Compound; Space group; System; lab value; Theory; Remark; Top optical phonon [cm-1]
Ti3GeO8; C2/m; -; -; DFT (PBEsol); without LO-TO splitting; 793
zincblende GaAs; -; +3.6% uniaxial strain along [111]; unstrained GaAs (F-43m): highest zone-centre phonon = 269 cm⁻¹ (far-infrared ellipsometry); SG4; without LO-TO splitting; 261
cubic PdAg₇; Fm3̄m; -; -; MACE-MPA-0 (machine-learned potential); without LO-TO splitting; 159
trigonal ordered Cs₀.₅K₀.₅ZnP; P3̄m1; -; -; PET-OMat-S (machine-learned potential); without LO-TO splitting; 297
tetragonal KAgC₂; P4/mmm; -0.75% biaxial strain in the (110) plane; unstrained KAgC2 (P4/mmm): highest zone-centre phonon = 1963 cm⁻¹ (Raman); r2SCAN meta-GGA; without LO-TO splitting; 2035
LaAgZnSb2; P3m1; -; -; DFT (PBEsol); without LO-TO splitting; 170
monoclinic MgOF; C2/m; -; -; DFT (PBEsol); without LO-TO splitting; 978
tetragonal Ag₂CdI₄; I4̄2m; +2.4% biaxial strain in the (100) plane; -; r2SCAN+D4; without LO-TO splitting; 142